First-principles data

Crystal & Symmetry & Theory & Computed minimum direct band gap [eV] & experiment \\
\hline
rhombohedral LN & #161 & mBJ & 4.224 & smallest direct gap 3.9 eV (single crystal, 298 K, direct transition) \\
LiTlCl3 & Fm-3m & DFT (LDA) & 0.905 & - \\
AlAs5Ga4 & #8 & PBE0@PBE & 1.675 & Al0.2Ga0.8As (alloy, F-43m): band gap 1.7 eV (film, host layers of quantum well solar cell) \\
monoclinic HfO2 & P21/c & HSE06@PBE & 5.838 & smallest direct gap 5.61 eV (monoclinic, powder, 300 K, diffuse reflectance) \\